Calculated properties

When CuInSe2 (I-42d) is measured, the shear modulus is 21.81 GPa (polycrystal, 295 K, from pulse-echo speeds of sound), the Young's modulus is 58.94 GPa (polycrystal, 295 K, from pulse-echo speeds of sound) and the Poisson's ratio is 0.35 (polycrystal, 295 K, from pulse-echo speeds of sound). When CuInSe2 (diamond-like, I-42d) is measured, the longitudinal speed of sound is 3.77 km/s (literature experiment) and the transverse speed of sound is 2.1 km/s (literature experiment). We ran DFT (PBEsol) on CuInSe2 [P3m1] and found that its Hill shear modulus is 18.54 GPa, its modulus of elasticity (Hill average) is 50.35 GPa, its energy relative to the I-42d phase is 60.26 meV atom⁻¹, its Poisson's ratio (Hill) is 0.358, its longitudinal acoustic velocity (polycrystalline average) is 3.804 km s⁻¹ and its transverse acoustic velocity vT in polycrystalline form is 1.788 km s⁻¹.